DFT results

Q: What does SevenNet-0 (machine-learned potential) give for CoPt2Ni2Si4 (P3m1, #156)?
A: The lowest zone-centre optic mode frequency (negative when imaginary) is 45.82 cm-1.

Task: estimate the MEAM (force field) result for MnFe2Ni9 (Cmmm, #65) (+3% (100) biaxial strain).
Answer: volume 12 Å³/atom

Task: estimate the DFT (PBE) result for Ni3Sn2Bi2 (Cm) (-1% uniaxial strain along [100]).
Answer: volume 20 Å³/atom

Task: estimate the DFT (PBEsol) result for wurtzite CdSe.
Answer: enthalpy of formation -0.6 eV/atom
Experimentally, it has a formation enthalpy of -144.8 kJ/mol (hexagonal, 298 K).

Task: estimate the DFT (PBEsol) result for MgZnO2 (P3m1, #156) (external pressure of 5 GPa) (remark: without LO-TO splitting).
Answer: top zone-centre optical mode 571 cm-1

Q: What does PET-OMAD-S (machine-learned potential) give for ReRh (P4/mmm, #123) (remark: without LO-TO splitting)?
A: The top zone-centre optical mode is 139 cm-1.

Q: What does DFT (PBE) give for RuCoPdNi (Pmmm) (-1.5% biaxial strain in the (001) plane)?
A: The density of electronic states g(E) within roughly 0.2 eV on either side of the Fermi level is 1.343 states/eV per atom, the electron spin polarization in an energy window around E_F is -11.92 %, the maximum site-projected spin moment is 1.779 μB, the energy relative to the unstrained structure is 5.837 meV/atom and the average of the two in-plane principal stresses (tension taken as positive) is -4.686 GPa.

Q: What does DFT (PBE) give for Nb3VC2 (P3m1, #156) (sheared by +2.4% between the [0001] and [11-20] axes) (remark: without LO-TO splitting)?
A: The top zone-centre optical mode is 633 cm-1.

Q: What does r2SCAN+D3(BJ) give for Ga2AlB3N6 (Amm2, #38) (external pressure of 1.5 GPa)?
A: The computed minimum direct band gap is 2.589 eV.

Task: estimate the DFT (PBEsol) result for PbTi2SiO8 (P3m1) (at 3 GPa).
Answer: volume 23 Å³/atom

Task: estimate the SevenNet-l3i5 (machine-learned potential) result for CrN (I4/mmm, #139) (uniaxial [110] strain of -0.8%).
Answer: energy relative to the unstrained structure 0.044 meV/atom and uniaxial stress (+ tensile, − compressive) -0.234 GPa

Task: estimate the DFT (LDA) result for monoclinic Na2CO3 (-1.5% (001) biaxial strain).
Answer: harmonic average of the effective mass of holes over crystal directions 2.706 m_0

Task: estimate the r2SCAN+D4 result for BeCd4Zn3Se8 (Pm, #6).
Answer: computed minimum direct band gap 1.596 eV

Task: estimate the DFT (LDA) result for Sn2AsF (Pmn2_1, #31) (remark: doubtful: it includes the strain energy of another functional's geometry).
Answer: enthalpy of formation -0.8 eV/atom

Q: What does DFT (r2SCAN) give for SiSn2GeO8 (Cmm2, #35)?
A: The harmonic average of the effective mass of holes over crystal directions is 1.515 m_0.

Q: What does DFT (r2SCAN) give for PrPdInO4 (I4mm)?
A: The magnetic moment is 0.3 μB/atom.

Task: estimate the MACE-MPA-0 (machine-learned potential) result for BaSrRu2O6 (Amm2) (-0.75% biaxial strain in the (100) plane).
Answer: energy relative to the unstrained structure 1.105 meV/atom and average of the two in-plane principal stresses (tension taken as positive) -1.785 GPa

Q: What does MACE-MPA-0 (machine-learned potential) give for Ca6SiGeO2 (Imm2) (+0.8% uniaxial strain along [100])?
A: The energy relative to the unstrained structure is 0.431 meV/atom and the uniaxial stress (+ tensile, − compressive) is 0.792 GPa.

Task: estimate the DFT (PBE) result for LuRe2SiC (Cmcm).
Answer: density of electronic states g(E) within roughly 0.2 eV on either side of the Fermi level 0.437 states/eV per atom

Task: estimate the DFT (PBEsol) result for PbSiGe2 (P3m1, #156) (-1.6% (0001) biaxial strain).
Answer: volume 26 Å³/atom

Task: estimate the DFT (PBEsol) result for Ni3TeO6 (R3, #146).
Answer: unit-cell edge length a 5.064 angstrom, cell length c 13.73 angstrom, theoretical density 6.529 g/cm^3 and mean nearest-neighbour distance 1.982 angstrom
In the lab, Ni3TeO6 (R3) shows a = 5.11, c = 13.74 Å (trigonal (rhombohedral lattice), corundum-related, 300 K, hexagonal setting, X-ray diffraction).

Task: estimate the DFT (r2SCAN) result for Pb3ZrNb2O9 (Cmmm, #65) (+1.6% (001) biaxial strain).
Answer: unit-cell edge length a 5.900 angstrom, length of lattice vector b 17.58 angstrom, cell length c 4.052 angstrom, theoretical density 8.239 g/cm^3, mean nearest-neighbour distance 2.210 angstrom and minimum distance from Zr to its nearest neighbors 2.026 angstrom

Q: What does DFT (PBE) give for CuInGeS4 (I-4) (+1.2% biaxial strain in the (001) plane) (remark: doubtful)?
A: The harmonic average of the effective mass of holes over crystal directions is 0.535 m_0.

Q: What does DFT (PBE) give for B2 LiMg?
A: The volume is 20 Å³/atom.

Task: estimate the PBE+D3(BJ) result for Pb3GeSn2 (I-4m2, #119) (external pressure of 3 GPa).
Answer: density of electronic states g(E) within roughly 0.2 eV on either side of the Fermi level 0.172 states/eV per atom

Task: estimate the DFT (PBE) result for LiAlTi2O6 (P4/mmm, #123).
Answer: theoretical density 3.369 g/cm^3, mean nearest-neighbour distance 2.039 angstrom, unit-cell edge length a 3.844 angstrom, cell length c 7.527 angstrom and mean Ti-site bond distance (CN = 6) 1.923 angstrom

Task: estimate the DFT (PBE) result for Ti2MoCu3 (P3m1, #156).
Answer: density of electronic states g(E) within roughly 0.2 eV on either side of the Fermi level 0.955 states/eV per atom

Task: estimate the DFT (PBEsol) result for Pt3NiGe2Si2 (Pm).
Answer: minimum distance from Si to its nearest neighbors 2.346 angstrom and d_max from Si to its first coordination shell 2.834 angstrom

Task: estimate the SevenNet-l3i5 (machine-learned potential) result for TiHfCO (R3m).
Answer: lowest zone-centre optic mode frequency (negative when imaginary) 158.2 cm-1

Task: estimate the GFN1-xTB (tight binding) result for zinc-blende GaN.
Answer: volume 13 Å³/atom
In the lab, GaN (P63mc) shows a volume of 11.52 Å³/atom (diffraction).

Q: What does PET-MAD-S 1.6+D3(BJ) (machine-learned potential) give for Ca2Cl3Br (P3m1, #156)?
A: The volume is 29 Å³/atom.

Q: What does MACE-MPA-0 (machine-learned potential) give for Ba2PbGeO6 (P4/mmm, #123)?
A: The lowest zone-centre optic mode frequency (negative when imaginary) is -263.9 cm-1.